First-principles data

lanthanum orthoferrite (FeLaO3)
functional: PBE
formation energy: -2.40 eV/atom
experiment: formation enthalpy = -1351 kJ/mol (compiled experimental thermochemistry)

OsNbTa (I4mm)
functional: r²SCAN
formation energy: -0.29 eV/atom